DFT results

In experiments on TiAg (P4/nmm), the formation enthalpy is -3.199 kJ/mol (powder, direct synthesis calorimetry).
Q: What does DFT (PBE) give for TiAg (P4/nmm, tetragonal)?
A: The energy of formation is 0.0 eV per atom.

Q: What does DFT (PBEsol) give for rock-salt LaSb (Fm-3m) (remark: doubtful)?
A: The resistivity at 300 K is 37 μΩ cm.

Q: What does DFT (PBEsol) give for L12 LuAl3?
A: The volume is 18 Å³ per atom.

Q: What does DFT-LDA give for B2AsSb (R3m, rhombohedral) (+1.5% uniaxial strain along [0001])?
A: The hole mass (harmonic mean over directions) is 0.238 m_e, the energy relative to the unstrained cell is 3.062 meV/atom and the uniaxial stress, positive in tension is 4.219 GPa.

In experiments on BaSe (Fm-3m) at ambient pressure, the band gap is 3.6 eV.
Task: estimate the WC result for rock-salt BaSe (Fm-3m) (at 3 GPa).
Answer: calculated band gap 1.7 eV

Task: estimate the DFT (PBEsol) result for TaVN (P3m1, trigonal) (on the lattice of TaNbN).
Answer: resistivity times mean free path, ρλ (in the basal plane) 11.88 10⁻¹⁶ Ω m² and resistivity times mean free path, ρλ (along c) 11.75 10⁻¹⁶ Ω m²

Task: estimate the DFT (PBEsol) result for AlB2-type yttrium diboride (-3.6% biaxial strain in the (0001) plane).
Answer: density of states within about 0.2 eV of the Fermi level 0.390 states/eV per atom, mean Fermi velocity 5.691 10⁵ m/s, Drude plasma energy (mean over directions) 5.694 eV, Drude plasma energy (in the basal plane) 6.064 eV, Drude plasma energy (along c) 4.869 eV and resistivity times mean free path, ρλ (mean over directions) 9.687 10⁻¹⁶ Ω m²

Q: What does PET-OMAD-S (machine-learned potential) give for ordered CdSe0.25S0.75 (P-43m, cubic)?
A: The energy of formation is -0.6 eV per atom.

Task: estimate the DFT (PBEsol) result for FeSi-type ruthenium monosilicide (P213, cubic) (remark: without LO-TO splitting).
Answer: top optical phonon 447 cm⁻¹

Q: What does PET-OMAD-S (machine-learned potential) give for ordered LiI0.5Cl0.5 (P4/mmm, tetragonal)?
A: The volume is 22 Å³ per atom.

Q: What does PET-OMat-S (machine-learned potential) give for Hf2ZrCN2 (P-3m1, trigonal)?
A: The shear modulus (Hill average) is 149.9 GPa, the Young's modulus (Hill average) is 372.4 GPa, the elastic constant C11 is 437.5 GPa, the elastic constant C12 is 133.7 GPa, the elastic constant C13 is 153.9 GPa and the elastic constant C33 is 406.2 GPa.

Q: What does PET-OMat-S (machine-learned potential) give for Al2BP3 (I-4m2, tetragonal)?
A: The mean lattice thermal conductivity at 300 K is 44.46 W/(m K), the lattice thermal conductivity across the c axis at 300 K is 48.12 W/(m K), the lattice thermal conductivity along the c axis at 300 K is 37.14 W/(m K) and the mean lattice thermal conductivity at 300 K with a single isotope of each element is 44.81 W/(m K).

In the lab, C (Fd-3m) shows an electron mass of 0.386 m_e (diamond, single crystal, conductivity, time-resolved cyclotron resonance).
Task: estimate the r2SCAN meta-GGA result for carbon (C) (Fd-3m, cubic).
Answer: mean electron mass 0.38 electron masses

Task: estimate the PET-OMAD-S (machine-learned potential) result for Rb3AgBr4 (Pm-3m, cubic).
Answer: volume 35 Å³ per atom

When LaPt2 (Fd-3m) is measured, the volume is 19.58 Å³/atom (diffraction).
Q: What does r2SCAN meta-GGA give for C15 LaPt2 (Fd-3m, cubic)?
A: The volume is 20 Å³ per atom.

Task: estimate the DFT (PBEsol) result for AuCu2In (P-3m1).
Answer: density of states within about 0.2 eV of the Fermi level 0.302 states/eV per atom, mean Fermi velocity 9.153 10⁵ m/s, shear modulus (Hill average) 21.78 GPa, Young's modulus (Hill average) 61.49 GPa, elastic constant C11 121.3 GPa and elastic constant C12 103.1 GPa

When AlH3 (R-3c) is measured, the optical gap is 3.72 eV (powder, UV-vis diffuse reflectance absorption edge).
Q: What does PBE0 give for AlH3 (R-3c)?
A: The calculated smallest direct gap is 4.604 eV.

Q: What does DFT (PBE) give for ordered KI0.25Cl0.75 (Pm-3m, cubic)?
A: The energy of formation is -1.9 eV per atom.

Task: estimate the DFT (PBEsol) result for antifluorite diberyllium carbide (-3% biaxial strain in the (001) plane).
Answer: energy relative to the unstrained cell 23.83 meV/atom and mean in-plane stress, positive in tension -20.05 GPa

Q: What does LAK give for Ru3Al (Immm, orthorhombic)?
A: The density of states within about 0.2 eV of the Fermi level is 0.889 states/eV per atom and the mean Fermi velocity is 3.270 10⁵ m/s.

Q: What does DFT (PBE) give for RuPtAgTa (F-43m) (remark: doubtful)?
A: The density of states within about 0.2 eV of the Fermi level is 0.200 states/eV per atom.

Experimentally, MgO (Fm-3m) has a volume of 9.33 Å³/atom (diffraction).
Q: What does r2SCAN meta-GGA give for magnesium monoxide (MgO) (Fm-3m, cubic)?
A: The volume is 9 Å³ per atom.

Task: estimate the PET-OMAD-S (machine-learned potential) result for HgCdSeTe (Pmm2).
Answer: shear modulus (Hill average) 12.77 GPa, Young's modulus (Hill average) 34.98 GPa, Poisson's ratio (Hill average) 0.370, longitudinal speed of sound in a polycrystal 2.999 km/s, transverse speed of sound in a polycrystal 1.363 km/s and elastic Debye temperature 145.1 K

Q: What does DFT (PBEsol) give for Ta2VTiC2 (P3m1, trigonal)?
A: The volume is 13 Å³ per atom.